Calculations on Al3 N6 Sc2 Y1 in Cm with PBEsol yield a V/N of 10.5 Å³ per atom.
Calculations on Ga1 In1 S3 in P6$_3$/mmc with r2SCAN yield a V/N of 21.2 Å³ per atom.
With LDA, we obtain for Nb1 S3 Se1 W1 in P3m1 a V/N of 18.3 Å³ per atom.
With PBE, we obtain for Al3Fe in Pm-3m (-2.4% biaxial strain in the (110) plane) (remark: doubtful) a V/N of 13.3 Å³ per atom.
Calculations on gamma-H$_2$CdO$_2$ (uniaxially strained by +1% along [100]) with PET-OMAD-S (machine-learned potential) yield a V/N of 9.8 Å³ per atom. In experiments on unstrained H2CdO2 (Cm), the volume is 9.85 Å³/atom (diffraction).
Calculations on Hg6 S1 Se2 Te3 in P3m1 with Stillinger-Weber (force field) yield a V/N of 30.2 Å³ per atom.
Calculations on HfTiS4 in P3m1 with PET-OMat-S+D3(BJ) (machine-learned potential) yield a V/N of 20.2 Å³ per atom.
Calculations on Se (selenium) in P3$_1$21 ((0001) in-plane biaxial strain of -2.4%) with PBE+D3(BJ) yield a V/N of 23.6 Å³ per atom. In the lab, unstrained Se (P3221) shows a volume of 27.10 Å³/atom (diffraction).
Calculations on As1 Au1 Co1 in P$\bar{6}$2m (under 7.5 GPa) with SevenNet-0 (machine-learned potential) yield a V/N of 14.6 Å³ per atom.
With PBE, we obtain for Ge3 Si1 in P$\bar{4}$m2 ((001) in-plane biaxial strain of +2.4%) a V/N of 23.8 Å³ per atom.
With rev-vdW-DF2, we obtain for Sn2SSe in R-3m a V/N of 27.0 Å³ per atom.
With MACE-MPA-0 (machine-learned potential), we obtain for Mg1 O2 Zn1 in R$\bar{3}$m (uniaxially strained by +0.5% along [11$\bar{2}$0]) a V/N of 10.0 Å³ per atom.
With r2SCAN, we obtain for ZrTiO$_4$ (zirconium titanate) in Pmma a V/N of 12.9 Å³ per atom.
With rev-vdW-DF2, we obtain for Pd2 S1 Se3 in Pc (under 1 GPa) a V/N of 20.0 Å³ per atom.
With WC, we obtain for Al1 Fe2 V1 in Fm$\bar{3}$m ((110) in-plane biaxial strain of -2%) a V/N of 11.0 Å³ per atom.
Calculations on TaWSe4 in P-6m2 with PBE+D3(BJ) yield a V/N of 20.5 Å³ per atom.
With PBEsol, we obtain for Co5 Ir5 Ru2 in P3m1 ((0001) in-plane biaxial strain of -2.25%) a V/N of 12.2 Å³ per atom.
Calculations on C15 ZrZn$_2$ with PBEsol yield a V/N of 16.1 Å³ per atom. As measured, ZrZn2 (Fd-3m) has a volume of 16.86 Å³/atom (diffraction).
Calculations on VNbCN in P-6m2 with PBEsol yield a V/N of 11.4 Å³ per atom.
Calculations on Cd1 Te2 Zn1 in R3m ((0001) in-plane biaxial strain of -0.75%) with LDA yield a V/N of 29.6 Å³ per atom.
With revPBE, we obtain for HfO2 in P42/nmc a V/N of 11.5 Å³ per atom. In experiments on HfO2 (P21/c), the volume is 11.53 Å³/atom (diffraction).
Calculations on Ti2CN in P4/mmm (+0.5% biaxial strain in the (100) plane) with GFN1-xTB (tight binding) yield a V/N of 9.6 Å³ per atom.
With LDA, we obtain for Ag1 Al1 Mn2 in P4/mmm (in the ferromagnetic phase) a V/N of 13.2 Å³ per atom.
With PET-OMat-S (machine-learned potential), we obtain for Al3 As2 P1 in I$\bar{4}$m2 a V/N of 22.6 Å³ per atom.